crystal & space group & case & method & remark & cell volume per atom [Å3/atom] & experimental value \\
\hline
MgO & Fm-3m & - & vdW-DF & - & 10.0 & volume 9.35 Å³/atom (300 K, diffraction) \\
Mg₄TiIn & Amm2, No. 38 & - & GGA-PBEsol & - & 21.2 & - \\
ordered TaMo₁.₅W₁.₅ & Pmmm, No. 47 & (1,1) superlattice & GGA-PBEsol & - & 15.9 & - \\
W₄B₃C₃ & Amm2, No. 38 & (1,1) superlattice & GGA-PBEsol & doubtful: the cells may differ in a second way, such as a distortion that only some of them made, so their differences needn't come from the stated change & 11.2 & - \\
Ta₂Rh₂CuAu & P4mm, No. 99 & (2,2) superlattice & GGA-PBEsol & - & 15.2 & - \\
Ta₃FeNi & Cmmm, No. 65 & (1,1) superlattice & r²SCAN & doubtful & 15.3 & - \\
LaNb₂Si₂C & P4/mmm, No. 123 & - & r²SCAN & - & 17.7 & - \\
RbBaP & F-43m & - & HSE & - & 39.2 & - \\
Ba₂Sr₃Pd & Immm, No. 71 & - & MACE-MPA-0 (machine-learned potential) & - & 50.1 & - \\
ordered ZrNbAl₀.₅Ga₀.₅ & P4/nmm, No. 129 & (2,2) superlattice & GGA-PBEsol & - & 18.7 & - \\
Zr₂CN & Pmmm, No. 47 & (3,3) superlattice & GGA-PBEsol & - & 12.3 & - \\
ordered ZnInAsSe₀.₅S₀.₅ & Pm, No. 6 & (1,1) superlattice & HSE & - & 25.3 & - \\
FrCsPtH₂ & P4/mmm, No. 123 & (2,2) superlattice & HSE & - & 27.7 & - \\
CoGe & Pnma, No. 62 & - & GGA-PBEsol & - & 12.7 & - \\
CrRuFeGa & F-43m & - & r²SCAN & doubtful & 12.7 & - \\
Zn2Sn2PBi2Sb & P1 & - & PET-OMat-S (machine-learned potential) & - & 31.7 & - \\
Mg₂TaPt₃ & P4/mmm, No. 123 & - & r²SCAN & - & 15.7 & - \\
ZrS2 & R-3m & - & r2SCAN+rVV10 & - & 23.1 & - \\
Ni₂Pd₃Au & Cmmm, No. 65 & - & GGA-PBEsol & - & 13.7 & - \\
ordered Mg₀.₅Zn₁.₅CoSn & P3m1, No. 156 & - & MACE-MPA-0 (machine-learned potential) & - & 16.2 & - \\
PdPt₂NiSiGe & P3m1, No. 156 & (3,3) superlattice & MACE-MPA-0 (machine-learned potential) & - & 14.9 & - \\
Al3Ga3N3P2As & Pm & 1 + 1 superlattice & GGA-PBEsol & - & 15.2 & - \\
NiHgGa & P4₂/mmc, No. 131 & - & PET-OMat-S (machine-learned potential) & - & 18.0 & - \\
VIr₂Si₃ & R3m, No. 160 & - & GGA-PBEsol & - & 15.3 & - \\